## MgCd2Sn2Se5 in #160
HISS results
volume per atom: 24 Å3/atom

## YZn2Ge in #38
PET-OMat-S (machine-learned potential) results
volume per atom: 19 Å3/atom

## ordered Si0.5Ge0.125Sn0.375 in #160, biaxial ε_∥ = -1%, (0001) plane
GGA-PBEsol results
volume per atom: 25 Å3/atom

## Ca3WO6 in P21/c, +1.2% biaxial strain in the (100) plane
PET-OMat-S (machine-learned potential) results
volume per atom: 14 Å3/atom
observed: unstrained Ca3WO6 (P21/c): volume 12.91 Å³/atom (diffraction)

## V5Co in #10
r2SCAN+rVV10 results
volume per atom: 12 Å3/atom

## ZnHfN2 in #156
SevenNet-0 (machine-learned potential) results
volume per atom: 12 Å3/atom

## KSnAs in #156
GGA-PBEsol results
volume per atom: 31 Å3/atom
observed: KSnAs (P63mc): volume 31.13 Å³/atom (diffraction)

## PdAgC4N4 in Cmcm
rVV10 results
volume per atom: 18 Å3/atom

## SrClBr in #129
HSE results
volume per atom: 31 Å3/atom

## La4Ga2Sn3Ge3 in #5
HISS results
volume per atom: 26 Å3/atom

## TaVAu6 in #65
SevenNet-0 (machine-learned potential) results
volume per atom: 17 Å3/atom

## IrGaS in #31
GGA-PBEsol results
volume per atom: 16 Å3/atom

## KInCl4 in I41/a
GGA-PBEsol results
volume per atom: 30 Å3/atom

## TiCuAl2 in #123
PET-OMat-S (machine-learned potential) results
volume per atom: 15 Å3/atom

## Ti3Rh2Ag in #123
rev-vdW-DF2 results
volume per atom: 15 Å3/atom

## ordered Mg0.5Zn0.5O in #156, biaxial ε_∥ = +2%, (0001) plane
LDA results
volume per atom: 12 Å3/atom

## TiPdZn2 in #44
r2SCAN+D3(BJ) results
volume per atom: 14 Å3/atom

## Mo4Ag in #2
HSE results
volume per atom: 16 Å3/atom

## BaIn2P2 in #166
PET-OMat-S (machine-learned potential) results
volume per atom: 29 Å3/atom
observed: BaIn2P2 (P21/m): volume 26.92 Å³/atom (90 K, diffraction)

## RbZnBiF6 in #149
GGA-PBEsol results
volume per atom: 19 Å3/atom

## TaPd2 in #71
vdW-DF-cx results
volume per atom: 15 Å3/atom
observed: volume 15.36 Å³/atom (diffraction)

## Y3Ru2In in #123
r²SCAN results
volume per atom: 22 Å3/atom

## zinc-blende GaSb in #216, at 4 GPa
LDA results
volume per atom: 26 Å3/atom

## Cr2In in #139
r²SCAN results
volume per atom: 14 Å3/atom

## BaAgSn in #194
SOGGA results
volume per atom: 31 Å3/atom

## VMo2CrO6 in #146, at 8 GPa
r2SCAN+rVV10 results
volume per atom: 9 Å3/atom

## InGa4BAs6 in #156
GFN1-xTB (tight binding) results
volume per atom: 22 Å3/atom

## ordered Na0.25Li0.75Br in #221
LDA results
volume per atom: 20 Å3/atom

## ordered In0.8Al0.2Sb in #160
HSE results
volume per atom: 34 Å3/atom

## Pt5Se6Te4 in P3m1, +1.5% uniaxial strain along [11-20]
rVV10 results
volume per atom: 24 Å3/atom

## LiBaSrO6I in #146
r²SCAN results
remark: doubtful
volume per atom: 13 Å3/atom

## Mo3WS4Se4 in #1
HSE06+D3(BJ) results
volume per atom: 18 Å3/atom